BaTi₂O₅ (C2) was studied in r²SCAN, where its V/N equals 12.8 Å³ per atom. In the lab, it shows a volume of 12.70 Å³/atom (293 K, diffraction). LiTa₃O₈ (P2) was studied in r²SCAN, where its V/N equals 11.4 Å³ per atom. Measurements on LiTa3O8 (C2/c) find a volume of 11.41 Å³/atom (diffraction). Within r2SCAN+rVV10, CsMoO₂F₃ (Imma) is found to have a V/N of 17.6 Å³ per atom. Measurements on CsMoO2F3 (Imma) find a volume of 17.89 Å³/atom (diffraction). Hg₂NpO₄ (P1̄) was studied in r2SCAN+rVV10, where its V/N equals 16.5 Å³ per atom. Within HSE06, Co₂P₂O₇ (P2₁/c) is found to have a V/N of 10.9 Å³ per atom. Experiment gives it a volume of 10.99 Å³/atom (173 K, diffraction). ScZr2N3 (P-3m1) was studied in r2SCAN+rVV10, where its V/N equals 11.8 Å³ per atom. Within HSE06, tetragonal SmVO₄ (I4₁/amd) is found to have a V/N of 14.0 Å³ per atom. In the lab, SmVO4 (I41/amd) shows a volume of 13.89 Å³/atom (diffraction). Within r2SCAN+rVV10, Lu4AlN3 (P63/mmc) is found to have a V/N of 15.7 Å³ per atom. MgHgCd₂S₄ (I4̄2m) was studied in HSE06, where its V/N equals 24.8 Å³ per atom. TbFe₆Ga₆ (Immm) was studied in r²SCAN, where its V/N equals 14.2 Å³ per atom. dolerophanite (Cu₂O(SO₄)) was studied in r²SCAN, where its V/N equals 11.9 Å³ per atom. As measured, it has a volume of 11.94 Å³/atom (diffraction). Within r2SCAN+rVV10, PbPtTe (P2₁3) is found to have a V/N of 24.3 Å³ per atom.